crystal; symmetry; system; lab value; theory; volume [Å³ per atom]
rocksalt scandium antimonide; -; -; volume 25.14 Å³/atom (diffraction); r2SCAN-L; 25
cubic ordered LaAs0.5Sb0.5; Fd-3m, cubic; -; -; PET-OMAD-S (machine-learned potential); 31
monoclinic Co3PdNi4; C2/m, monoclinic; (100) biaxial strain, ε = +1%; -; SevenNet-0 (machine-learned potential); 12
tetragonal AgScSiSe4; I-4, tetragonal; -; -; PBE0; 26